First-principles data

PBEsol predicts that Sr₂Mn₄GaSi₃ (space group #38) has a DOS near E_F (about ±0.2 eV) of 0.573 states/eV per atom, a spin polarisation in the vicinity of the Fermi level of -23.92 % and a maximum local spin moment of 2.118 Bohr magnetons. HSE12s gives PtTaNbTe₆ (space group #8) (+3% equibiaxial strain in (001), other strain components zero) a DOS near E_F (about ±0.2 eV) of 0.183 states/eV per atom. v2-sregTM gives TiPtSe₂Te₂ (space group #164) a DOS near E_F (about ±0.2 eV) of 0.288 states/eV per atom. rev-vdW-DF2+SOC gives Co₂Ru₂GeSi (space group #99) a DOS near E_F (about ±0.2 eV) of 1.165 states/eV per atom, a maximum local spin moment of 0.877 Bohr magnetons and a largest absolute orbital contribution to an atom's magnetic moment of 0.074 Bohr magnetons. HSE06 predicts that IrAg7 (space group Fm-3m) has a DOS near E_F (about ±0.2 eV) of 0.314 states/eV per atom. Experimentally, Fe3Si (Fm-3m) has an ordered moment of 2.2 μB (for Fe). r²SCAN+SOC gives Fe3Si (space group Fm-3m) a DOS near E_F (about ±0.2 eV) of 0.697 states/eV per atom, a maximum local spin moment of 2.574 Bohr magnetons and a largest absolute orbital contribution to an atom's magnetic moment of 0.038 Bohr magnetons. r2SCAN predicts that Ba₂SrRuS₆ (space group #87) (remark: doubtful: the average over energy may be far from the value at the Fermi level itself, and can even change the other way) has a DOS near E_F (about ±0.2 eV) of 0.403 states/eV per atom. TASK predicts that VMo₄Sn (space group #65) (pressure: 6 GPa) has a DOS near E_F (about ±0.2 eV) of 0.855 states/eV per atom. revTPSS gives rock-salt hafnium(III) nitride (space group #225) (uniaxially strained by +2.4% along [111], zero transverse strain) a DOS near E_F (about ±0.2 eV) of 0.309 states/eV per atom, a Fermi velocity averaged over the Fermi surface of 10.53 10⁵ m/s, a strain energy of 8.752 meV/atom and an axial stress under uniaxial loading (tensile positive) of 10.06 GPa. r2SCAN gives FePd₆Ni₂ (space group #69) (-1.2% biaxial strain parallel to (001)) a DOS near E_F (about ±0.2 eV) of 0.650 states/eV per atom, a spin polarisation in the vicinity of the Fermi level of -61.33 % and a maximum local spin moment of 3.411 Bohr magnetons. PBEsol predicts that TaTiSi (space group #189) (using the TaMoSi cell parameters) has a DOS near E_F (about ±0.2 eV) of 0.848 states/eV per atom. r²SCAN+rVV10 gives epsilon-Ti2N (space group P42/mnm) a DOS near E_F (about ±0.2 eV) of 0.454 states/eV per atom.